DFT results

| Crystal | Symmetry | Case | Method | Remark | Result | experimental value |
|---|---|---|---|---|---|---|
| LaSO | Cmce | +1.5% uniaxial strain along [100] | PBEsol+D3(BJ) | doubtful | harmonic mean of the directional hole effective masses 0.829 m_0 | - |
| Ta2NbVC3 | R3m | at 10 GPa | PBEsol | - | lattice parameter a 3.047 angstrom; c-axis lattice parameter 29.24 angstrom; mass per unit volume 11.48 g/cm³; mean nearest-neighbor separation 2.121 angstrom; shortest V–X distance (X in the first shell) 2.006 angstrom; longest V–neighbour distance in the first coordination sphere 2.006 angstrom | - |
| B3N2P | Imm2 | -0.8% [100] uniaxial strain | r2SCAN | - | volume 7.7 Å³ per atom | - |
| cubic SrTiO3 | Pm-3m | - | RPBE | - | calculated electronic band gap 1.85 eV | band gap 3.2 eV (powder, photoelectrochemical photocurrent spectrum) |